DFT results

According to PBE, tetragonal Ag<sub>2</sub>MnGeTe<sub>4</sub> (I-42m) (remark: not the ground state; doubtful: it includes the strain energy of another functional's geometry) has a formation energy per atom of 0.1 eV/atom.

At the PBEsol level, monoclinic ordered Cd<sub>0.5</sub>Hg<sub>0.25</sub>Zn<sub>0.25</sub>S (Cm) shows a formation energy per atom of -0.5 eV/atom.

At the PBE level, B2 TiPt (Pm-3m) shows a formation energy per atom of -0.8 eV/atom.

At the PBE level, YAl2Ge2 (P-3m1) shows a formation energy per atom of -0.4 eV/atom.

At the LDA level, tetragonal ordered Ge<sub>0.2</sub>Si<sub>0.8</sub>C (I-4m2) (remark: doubtful: it includes the strain energy of another functional's geometry) shows a formation energy per atom of -0.1 eV/atom.

According to PBEsol, GdScFe4 (F-43m) (remark: not the ground state) has a formation energy per atom of -0.1 eV/atom.

According to PBEsol, KMgP (P4/nmm) has a formation energy per atom of -0.7 eV/atom.

According to PBEsol, HfGeO4 (Pc) has a formation energy per atom of -2.7 eV/atom.

According to PBE+U, hexagonal Ca<sub>2</sub>EuNi<sub>6</sub>Zn<sub>9</sub> (P6/mmm) has a formation energy per atom of -0.3 eV/atom.

According to PBEsol, hexagonal LuPO<sub>4</sub> (P6<sub>4</sub>22) has a formation energy per atom of -3.0 eV/atom. Experimentally, LuPO4 (I41/amd) has a formation enthalpy of -1956 kJ/mol (powder, 298.15 K, oxide-melt solution calorimetry).

At the PBE level, monoclinic GaAlS<sub>3</sub> (Cm) shows a formation energy per atom of -0.8 eV/atom.

At the MACE-MPA-0+D3(BJ) (machine-learned potential) level, monoclinic HfZr<sub>2</sub>GeO<sub>8</sub> (P2/m) shows a formation energy per atom of -3.1 eV/atom.

At the PBE level, monoclinic ordered Hf<sub>0.25</sub>Ti<sub>0.75</sub>Si (Pm) shows a formation energy per atom of -0.8 eV/atom.

According to BLYP, rhombohedral Sr<sub>2</sub>BN<sub>2</sub>I (R-3m) has a formation energy per atom of -1.4 eV/atom.

According to PBE, orthorhombic FeIr<sub>2</sub>Sn<sub>7</sub> (Fmm2) has a formation energy per atom of -0.2 eV/atom.

At the MACE-MPA-0+D3(BJ) (machine-learned potential) level, In2Hf2O7 (C2/m) shows a formation energy per atom of -2.7 eV/atom.

According to r2SCAN, cubic LiIn<sub>5</sub>Se<sub>8</sub> (F-43m) has a formation energy per atom of -0.8 eV/atom.

According to r2SCAN, orthorhombic YZnNi<sub>4</sub> (Cmmm) (remark: doubtful: it includes the strain energy of another functional's geometry) has a formation energy per atom of -0.4 eV/atom.

At the PBEsol level, cubic BaZrO3 (Pm-3m) shows a formation energy per atom of -3.4 eV/atom. Measurements on BaZrO3 (Pm-3m) find a formation enthalpy of -1769 kJ/mol, or -3.6669 eV/atom (cubic, 298 K).

According to r2SCAN, trigonal ordered Mo<sub>0.5</sub>W<sub>0.5</sub>N (P-3m1) has a formation energy per atom of -0.4 eV/atom.

According to r2SCAN, monoclinic ordered Ga<sub>0.25</sub>Al<sub>0.75</sub>As (Cc) (remark: doubtful: it includes the strain energy of another functional's geometry) has a formation energy per atom of -0.6 eV/atom.

At the MACE-MPA-0 (machine-learned potential) level, trigonal ordered Sn<sub>0.75</sub>Si<sub>0.75</sub>Ge<sub>0.5</sub>C (P3m1) (remark: doubtful: it includes the strain energy of another functional's geometry) shows a formation energy per atom of 0.4 eV/atom.

At the revPBE level, orthorhombic Ba<sub>3</sub>HfPb<sub>2</sub>O<sub>9</sub> (Amm2) (remark: doubtful: it includes the strain energy of another functional's geometry) shows a formation energy per atom of -2.0 eV/atom.

At the PBE+D4 level, tetragonal CsAgO (I4/mmm) shows a formation energy per atom of -0.7 eV/atom.